First-principles data

CsBSe₃ (space group P2₁/c) | HSE | calculated minimum direct energy gap: 2.76 eV
TaNb2ReS8 (space group Imm2) | r2SCAN+rVV10 | E_form: -1.10 eV/atom
ScReB₄ (space group P6/mmm) | r²SCAN | E_form: -0.44 eV/atom
orthorhombic YPdAl | r²SCAN | E_form: -0.92 eV/atom
Y₂CuTe₃Cl (space group P3m1) | r²SCAN | mass density: 5.20 g/cm^3 | energy relative to competing phases: 88 meV atom⁻¹ | atomisation energy per atom: 4.33 eV/atom
BaFe₂OS₂ (space group Pmmn) | GGA-PBE | largest site-resolved magnetic moment: 2.58 μB | Js: 0.00 T | energy gain of the FM state over the most stable alternative spin configuration: -229 meV per magnetic atom; vs experiment: ordered moment 3.17 μB (for Fe, 1.8 K, neutron powder diffraction)
FeF₃ (space group P4₂/mnm) | r2SCAN+U | E_form: -2.60 eV/atom; vs experiment: FeF3 (R-3c): formation enthalpy -1042.3 kJ/mol (298 K)
RbB₂O₃F (space group P321) | r²SCAN | mass density: 3.24 g/cm^3 | atomisation energy per atom: 5.91 eV/atom
FePdTeO₆ (space group P312) | r2SCAN+U | atomic volume: 11.3 Å³ per atom
Li2ZrV2O5 (space group C2/c), transition: Néel | r2SCAN linear response | linear-response Curie–Weiss temperature ΘCW: -1134 K
CoNi₁₄In₇ (space group Amm2), double counting: fixed, kelvin: 300 | PBEsol+DMFT at 300 K with a fixed double counting, paramagnetic | DMFT gap in the paramagnetic phase: 0.0 eV | DMFT quasiparticle mass enhancement m*/mb: 2.1 | electronic specific heat coefficient γ per formula unit from dynamical mean-field theory: 100.2 mJ/(mol K²) | largest screened local moment along one axis from paramagnetic DMFT: 0.9 μB | maximum instantaneous local moment along a single axis (DMFT): 1.62 μB
LiY2F7 (space group P4/mbm) | GGA-PBE | E_form: -3.86 eV/atom
Rb₂MgZnH₆ (space group Fm3̄m) | the learned potential PET-MAD, at its own relaxed structure and not DFT's | volume V after geometry optimisation with a machine-learned force field: 12.88 Å³ per atom | E_f (MLIP energies, MLIP-relaxed geometries): -0.219 eV/atom | ML-potential decomposition energy (negative if stable, all structures relaxed with the same potential): 101 meV atom⁻¹
Ba₂HfSe₄ (space group I4/mmm) | r2SCAN+rVV10 | mass density: 5.93 g/cm^3 | atomisation energy per atom: 5.18 eV/atom
Na₂FeCl₄ (space group Cmmm) | r2SCAN+rVV10 | mass density: 2.50 g/cm^3 | atomisation energy per atom: 3.49 eV/atom
Ag₃AuO₂ (space group C2/m) | r2SCAN+rVV10 | calculated E_gap: 0.64 eV